We ran revTPSS on rhombohedral YCo3 [R-3m] (remark: the magnetic order is undecided) and found that its maximum local moment m_max is 1.55 μB, its saturation magnetisation μ_0M_s is 0.75 T and its magnitude of the spin polarisation P at the Fermi energy is 67 %. Measurements on it find an ordered moment of 0.4 μB (single crystal, for Co, polarised neutron diffraction) and a saturation moment per atom of 0.38 μB (crystalline, average Co moment).
We ran r²SCAN on tetragonal Ni2Pd3 [I4/mmm] and found that its maximum local moment m_max is 1.03 μB, its saturation magnetisation μ_0M_s is 0.51 T, its magnitude of the spin polarisation P at the Fermi energy is 77 % and its energy advantage of parallel spin alignment over the best alternative arrangement is 10 meV per magnetic atom.
We ran r²SCAN+U on triclinic SrFeSi2O6 [P-1] and found that its maximum local moment m_max is 3.49 μB, its saturation magnetisation μ_0M_s is 0.00 T and its energy advantage of parallel spin alignment over the best alternative arrangement is -2 meV per magnetic atom.
When monoclinic SrFe2SiO5 [P21/m] is calculated with r²SCAN+U (remark: the magnetic order is undecided), the maximum local moment m_max is 3.53 μB, the saturation magnetisation μ_0M_s is 0.10 T and the energy advantage of parallel spin alignment over the best alternative arrangement is -31 meV per magnetic atom.
When orthorhombic MnCoNi2Ge2 [Pmma] is calculated with r²SCAN, the maximum local moment m_max is 3.47 μB, the saturation magnetisation μ_0M_s is 0.00 T, the magnitude of the spin polarisation P at the Fermi energy is 0.00 % and the energy advantage of parallel spin alignment over the best alternative arrangement is -7 meV per magnetic atom.
When cubic MgCoCuSn [F-43m] is calculated with r²SCAN, the maximum local moment m_max is 1.48 μB, the saturation magnetisation μ_0M_s is 0.00 T, the magnitude of the spin polarisation P at the Fermi energy is 0.00 % and the energy advantage of parallel spin alignment over the best alternative arrangement is -32 meV per magnetic atom.
When rhombohedral CrNb4S8 [R3m] is calculated with r²SCAN+rVV10 (remark: the magnetic order is undecided), the maximum local moment m_max is 2.68 μB, the saturation magnetisation μ_0M_s is 0.14 T, the magnitude of the spin polarisation P at the Fermi energy is 11 % and the energy advantage of parallel spin alignment over the best alternative arrangement is 1 meV per magnetic atom. As measured, CrNb4S8 (P63/mmc) has an ordered moment of 1.5 μB (for Cr, 4.2 K).
We ran r²SCAN on tetragonal MgMn4Ge3 [P4/nmm] (remark: the magnetic order is undecided) and found that its maximum local moment m_max is 4.05 μB, its saturation magnetisation μ_0M_s is 0.00 T, its magnitude of the spin polarisation P at the Fermi energy is 0.00 % and its energy advantage of parallel spin alignment over the best alternative arrangement is -73 meV per magnetic atom.
We ran r²SCAN on TiTa5Mn6C2 [I41md] and found that its maximum local moment m_max is 3.12 μB, its saturation magnetisation μ_0M_s is 0.32 T, its magnitude of the spin polarisation P at the Fermi energy is 14 % and its energy advantage of parallel spin alignment over the best alternative arrangement is -75 meV per magnetic atom.
When trigonal BiMnV2Te2 [P-3m1] is calculated with r²SCAN+rVV10, the maximum local moment m_max is 4.22 μB, the saturation magnetisation μ_0M_s is 0.34 T, the magnitude of the spin polarisation P at the Fermi energy is 78 % and the energy advantage of parallel spin alignment over the best alternative arrangement is -83.8 meV per magnetic atom.
When monoclinic FePtSi2 [P21/c] is calculated with r²SCAN, the maximum local moment m_max is 1.34 μB, the saturation magnetisation μ_0M_s is 0.00 T, the magnitude of the spin polarisation P at the Fermi energy is 0.00 % and the energy advantage of parallel spin alignment over the best alternative arrangement is -77.2 meV per magnetic atom.
We ran r²SCAN on monoclinic TiTaCr [C2/c] and found that its maximum local moment m_max is 2.63 μB, its saturation magnetisation μ_0M_s is 0.00 T and its magnitude of the spin polarisation P at the Fermi energy is 0.00 %.
We ran r²SCAN on monoclinic Cu2Al2O5 [C2/c] and found that its maximum local moment m_max is 0.60 μB, its saturation magnetisation μ_0M_s is 0.00 T and its energy advantage of parallel spin alignment over the best alternative arrangement is -40 meV per magnetic atom.
When CmPS3 [P21/c] is calculated with r²SCAN+rVV10, the maximum local moment m_max is 6.68 μB, the saturation magnetisation μ_0M_s is 0.00 T and the energy advantage of parallel spin alignment over the best alternative arrangement is -4 meV per magnetic atom.
When orthorhombic Fe2GeO5 [Pnnm] is calculated with HSE, the maximum local moment m_max is 3.99 μB, the saturation magnetisation μ_0M_s is 0.00 T and the energy advantage of parallel spin alignment over the best alternative arrangement is -119 meV per magnetic atom.
We ran r²SCAN+rVV10 on monoclinic YRuClO6 [P21/c] and found that its maximum local moment m_max is 0.90 μB, its saturation magnetisation μ_0M_s is 0.00 T and its energy advantage of parallel spin alignment over the best alternative arrangement is -18 meV per magnetic atom.
We ran r²SCAN+rVV10 on trigonal FeSc2TaS6 [P312] and found that its maximum local moment m_max is 3.10 μB, its saturation magnetisation μ_0M_s is 0.00 T, its magnitude of the spin polarisation P at the Fermi energy is 0.00 % and its energy advantage of parallel spin alignment over the best alternative arrangement is -30.5 meV per magnetic atom.
When hexagonal Sc4ZrN2 [P63/mmc] is calculated with r²SCAN, the maximum local moment m_max is 0.15 μB, the saturation magnetisation μ_0M_s is 0.00 T, the magnitude of the spin polarisation P at the Fermi energy is 0.00 % and the energy advantage of parallel spin alignment over the best alternative arrangement is -25 meV per magnetic atom.
We ran r²SCAN on hexagonal TiPd3Si3 [P-62m] (remark: the magnetic order is undecided) and found that its maximum local moment m_max is 0.28 μB, its saturation magnetisation μ_0M_s is 0.04 T, its magnitude of the spin polarisation P at the Fermi energy is 0.00 % and its energy advantage of parallel spin alignment over the best alternative arrangement is 0.0 meV per magnetic atom.
We ran r²SCAN on YMo2N5 [P-1] (remark: the magnetic order is undecided) and found that its maximum local moment m_max is 0.18 μB, its saturation magnetisation μ_0M_s is 0.01 T, its magnitude of the spin polarisation P at the Fermi energy is 37 % and its energy advantage of parallel spin alignment over the best alternative arrangement is 4 meV per magnetic atom.
When trigonal LiCo2Rh [P3m1] is calculated with r²SCAN (remark: the magnetic order is undecided), the maximum local moment m_max is 2.04 μB, the saturation magnetisation μ_0M_s is 0.98 T, the magnitude of the spin polarisation P at the Fermi energy is 58 % and the energy advantage of parallel spin alignment over the best alternative arrangement is 2 meV per magnetic atom.
We ran r²SCAN on cubic Zn3MnVN4 [P-43m] (remark: the magnetic order is undecided) and found that its maximum local moment m_max is 4.21 μB, its saturation magnetisation μ_0M_s is 0.00 T, its magnitude of the spin polarisation P at the Fermi energy is 0.00 % and its energy advantage of parallel spin alignment over the best alternative arrangement is -61 meV per magnetic atom.
When monoclinic SrNiHf2O6 [P21] is calculated with r²SCAN+U, the maximum local moment m_max is 1.69 μB, the saturation magnetisation μ_0M_s is 0.00 T and the energy advantage of parallel spin alignment over the best alternative arrangement is -1 meV per magnetic atom.
When V3Mn20C6 [I4/mmm] is calculated with r²SCAN (remark: the magnetic order is undecided), the maximum local moment m_max is 2.68 μB, the saturation magnetisation μ_0M_s is 0.78 T and the magnitude of the spin polarisation P at the Fermi energy is 20 %.